Calculated properties

According to PBEsol, orthorhombic WP₂(010) (16.7 Å film) has a surface energy of 1.71 J/m². At the PBE level, a (100) film of RbGaF4 (about 7 Å thick (on the ordered crystal's own axes), with Cl for the outermost F) shows an electron affinity of 2.79 eV. According to LDA, C at the N position (CN) (next to 6 Hf) in HfZrN₂ [P6̄m2] (16.7% C) has a density of states within about 0.4 eV of the Fermi level of 0.265 states/eV per atom. According to PBE, a neutral Te-on-S antisite defect (TeS) in Ge₂STe [Cm] (36-atom cell, from the pure elements) has a formation energy of 0.40 eV. At the vdW-DF-cx level, Mo substituting for Ti in ZrTi2N3 [P-3m1] (1 in 8) shows a density of states within about 0.4 eV of the Fermi level of 0.392 states/eV per atom. At the SevenNet-l3i5 (machine-learned potential) level, WTaO₄(100) [P4̄2₁m] (7.5 Å film) shows a surface energy of 1.10 J/m². At the PBEsol level, wurtzite AlAs shows a volume of 23.0 Å³ per atom. Measurements on AlAs (F-43m) find a volume of 22.67 Å³/atom (diffraction). According to HSE06@PBE, a (110) film of CdSe (about 9 Å thick, with S for the outermost Se) has a calculated band gap of 2.07 eV. At the HSE06@PBE level, LaYO₃(112̄0) [P3m1] (5.7 Å film) shows a calculated band gap of 3.88 eV. At the SevenNet-l3i5 (machine-learned potential) level, a neutral Te-on-S antisite defect (TeS) in Zn₄SSeTe₂ [Cm] (32-atom cell, from the pure elements) shows a formation energy of 0.56 eV. At the r²SCAN level, Ga₆N₅P [P3m1] shows a density of states within about 0.4 eV of the Fermi level of 0.036 states/eV per atom. At the PBEsol level, a neutral Ni-on-Mo antisite in NiMoP2 [P63/mmc] (32-atom cell) shows a density of states within about 0.4 eV of the Fermi level of 0.388 states/eV per atom. At the PBE level, LiAuAsCl(010) [Pmmn] (7.1 Å film) shows a work function of 4.82 eV. At the PBE level, 1H-CaAlSi(112̄0) (12.6 Å film) shows a density of states within about 0.2 eV of the Fermi level of 0.399 states/eV per atom. According to PBEsol, cubic BAs has a volume of 13.6 Å³ per atom. Experiment gives it a volume of 13.63 Å³/atom (diffraction). At the r²SCAN level, Cd₃Hg₂SeTe₄(100) [I4̄m2] (4.6 Å film) shows an electron affinity of 3.73 eV. According to r²SCAN, the (11-20) surface of SnGeSi [P3m1] (8.3 Å film, hydrogen-capped) has an ionization potential of 4.69 eV. According to WC, the (11-20) surface of B3As2Sb [P3m1] (3.5 Å film) has a calculated smallest direct gap of 1.453 eV. According to PBEsol, HfTiO₄ [P2₁/m] has a volume of 10.5 Å³ per atom. At the LDA level, an atomically thin sheet of InGaS₂ [P6₃mc] (3 layers) (remark: doubtful) shows an ionization potential of 6.39 eV. According to PET-MAD-S 1.6 (machine-learned potential), a sheet of CdCl2 [R-3m] (1 layer) (remark: doubtful: it includes the strain energy of another functional's geometry) has a formation energy of -1.37 eV per atom. According to mBJ, neutral interstitial Li (Liᵢ) in ilmenite-type LiTaO₃ (40-atom cell) has a net spin moment of the cell of 1 μB and a largest spin moment on one atom of 0.300 μB. At the HSE06@PBE level, BaSb2O6 [P-31m] shows a calculated band gap of 4.47 eV. According to PBE+D3(BJ), Cu₂AlGaS₄ [I4̄] has a formation energy of -0.76 eV per atom. According to PBE, CoAgCu₃ [Imm2] has a density of states within about 0.2 eV of the Fermi level of 0.920 states/eV per atom, a spin polarisation near the Fermi level of -66.87 % and a largest spin moment on one atom of 1.707 μB. According to r²SCAN, Ga at the Ge position (GaGe) in GeSi₉ [R3m] (1 in 4) (remark: doubtful) has a net spin moment of the cell of 0.484 μB and a largest spin moment on one atom of 0.049 μB. According to PBE, Hf at the Ti position (HfTi) in C54 TiSi₂ [Fddd] (12.5% Hf) has a density of states within about 0.4 eV of the Fermi level of 0.357 states/eV per atom. At the PW91 level, BeHg₂Zn(001) [P2₁] (18.8 Å film) shows a work function of 4.49 eV. At the PET-MAD-S 1.6 (machine-learned potential) level, As at the Ge position (AsGe) (site 2 of 5) in SiGe₇ [Amm2] (1 in 28) shows a substitution energy of 0.42 eV. At the LDA level, Zn₅Se₄Te(100) [I4̄m2] (6.2 Å film) shows an electron affinity of 3.80 eV. According to r²SCAN, Hf₂Ti₂NbN₅(010) [Imm2] (4.4 Å film) has a density of states within about 0.2 eV of the Fermi level of 0.523 states/eV per atom. At the EAM (force field) level, CoAg(112̄0) [R3̄m] (9.5 Å film) shows a surface energy of 1.30 J/m².